HSE06+D3 run on GaCl (space group C2/m) finished: calculated direct gap E_g,dir = 1.467 eV
SOGGA run on InPbClI₂ (space group Cmcm), atomically thin sheet, 2 layers finished: calculated direct gap E_g,dir = 2.384 eV
HSEsol run on Hf3Pt2Se10 (space group C2/m) finished: calculated direct gap E_g,dir = 1.171 eV
HSE06 run on YZnAsO (space group R3̄m) finished: calculated direct gap E_g,dir = 1.517 eV, harmonic average of the effective mass of holes over crystal directions = 0.309 m0 [expt.: YZnAsO (P4/nmm): band gap = 1.9 eV (optical)]
HISS run on MgZn₂S₃ (space group Cmc2₁), (100)-oriented surface, 5.8 Å film finished: calculated direct gap E_g,dir = 4.733 eV
HSE06 run on Zn₂GeTe₄ (space group I4̄2m), (101)-oriented surface, 16.0 Å film finished: calculated direct gap E_g,dir = 1.783 eV
HSE06 run on ordered In₀.₂₅Al₀.₇₅P₀.₂₅As₀.₇₅ (space group P3m1), (112̄0)-oriented surface, 8.1 Å film finished: calculated direct gap E_g,dir = 2.339 eV
PBEsol run on HgZn2S3, (11-20) film, about 8 Å thick (on the ordered crystal's own axes), with Te for the outermost S finished: calculated direct gap E_g,dir = 1.671 eV
HISS+SOC run on CsHO (space group Pnma), (100)-oriented surface, 4.4 Å film finished: calculated direct gap E_g,dir = 4.502 eV
HSE06 run on LiScSi2O6 (space group C2/c), (001) surface, 7.5 Å film finished: calculated direct gap E_g,dir = 4.185 eV
HSE06 run on In₃Al₂N₂P₃ (space group Imm2), (010)-oriented surface, 7.7 Å film finished: calculated direct gap E_g,dir = 1.109 eV
HSE06 run on ordered In₀.₆Al₀.₄P₀.₂As₀.₈ (space group Imm2), (100)-oriented surface, 6.2 Å film finished: calculated direct gap E_g,dir = 1.275 eV
HSE06+D3 run on Li₂HfCl₆ (space group R3̄), atomically thin sheet, 1 layer finished: calculated direct gap E_g,dir = 5.755 eV
N12-SX run on MgCuP (space group F4̄3m), (110)-oriented surface, 6.1 Å film finished: calculated direct gap E_g,dir = 0.957 eV
HISS run on In4Ga2Te3Se3 (space group Cm), sheet, 2 layers finished: calculated direct gap E_g,dir = 1.813 eV
r2SCAN+D3(BJ)+SOC run on Hf₂PtSe₃Te₃ (space group Cm) finished: calculated direct gap E_g,dir = 0.398 eV
HSE06 run on Cs₂Pb₂STe₂ (space group C2/m), (010)-oriented surface, 5.2 Å film finished: calculated direct gap E_g,dir = 2.306 eV
r²SCAN run on Sr₂NF, (001)-oriented slab, about 13 Å thick, with Cl for the outermost F finished: calculated direct gap E_g,dir = 1.498 eV
mTASK run on Na4TlI5 (space group Immm), (100) surface, 9.1 Å film finished: calculated direct gap E_g,dir = 4.899 eV
HSE06 run on CsVCl₆ (space group C2/m), (010)-oriented surface, 10.3 Å film finished: calculated direct gap E_g,dir = 1.923 eV
r2SCAN+D3(BJ) run on YInI6 (space group C2), sheet, 3 layers finished: calculated direct gap E_g,dir = 2.079 eV
HISS run on ordered BaS₀.₂Se₀.₈ (space group Immm), (100)-oriented surface, 4.6 Å film finished: calculated direct gap E_g,dir = 3.474 eV
r²SCAN run on Rb₂PoBr₆ (space group Fm3̄m) finished: calculated direct gap E_g,dir = 3.050 eV
N12-SX run on LiCl, (110)-oriented slab, about 12 Å thick, with Cu for the outermost Li finished: calculated direct gap E_g,dir = 4.444 eV
EV93 run on Nb2W2O11 (space group R-3m), sheet, 1 layer finished: calculated direct gap E_g,dir = 2.630 eV
HSE06 run on Cu₂CdSiS₃Se (space group Cm), (010)-oriented surface, 15.5 Å film finished: calculated direct gap E_g,dir = 2.380 eV
HSEsol run on Ca₃HfZr₂N₆ (space group C2/m), (100)-oriented surface, 7.0 Å film finished: calculated direct gap E_g,dir = 1.702 eV
r2SCAN+D3(BJ) run on ordered Sn₀.₂₅Ge₀.₇₅ (space group Imm2), (010)-oriented surface, 6.8 Å film, hydrogen-capped finished: calculated direct gap E_g,dir = 0.302 eV
r2SCAN+rVV10 run on SrCaCr2O8 (space group I-4m2), (100) surface, 3.7 Å film finished: calculated direct gap E_g,dir = 3.334 eV
N12-SX run on GeS₂ (space group Fdd2), (100)-oriented surface, 11.9 Å film (remark: doubtful: the cells may differ in a second way, such as a distortion that only some of them made, so their differences needn't come from the stated change) finished: calculated direct gap E_g,dir = 2.866 eV
HSE06@PBE run on Al2BP2As (space group I-4m2) finished: calculated direct gap E_g,dir = 1.661 eV
HISS run on Ga2O3 (space group Pbcn), (100) surface, 3.7 Å film finished: calculated direct gap E_g,dir = 4.576 eV [expt.: bulk Ga2O3 (β, C2/m): smallest direct gap = 4.9 eV (ARPES)]